Calculated properties

We ran DFT (PBEsol) on Al₃GaP₄ (P4̄3m, no. 215) (+0.75% [001] uniaxial strain) and found that its volume is 20.4 Å³/atom.
When Li₂PbNAs (P4/mmm, no. 123) (ε_biax = -0.5% in the (001) plane) is calculated with DFT (PBE) (remark: without LO-TO splitting), the top optical phonon is 526 cm-1.
When AlCu (Pm3̄m, no. 221) (under an applied pressure of 4 GPa) is calculated with DFT (r2SCAN), the volume is 12.6 Å³/atom. In the lab, AlCu (C2/m) at ambient pressure shows a volume of 14.03 Å³/atom (diffraction).
We ran GFN1-xTB (tight binding) on zincblende cuprous bromide (+0.8% [110] uniaxial strain) (remark: without LO-TO splitting) and found that its top optical phonon is 169 cm-1. Experimentally, unstrained CuBr (F-43m) has a highest zone-centre phonon of 135 cm⁻¹ (77 K, inelastic neutron scattering).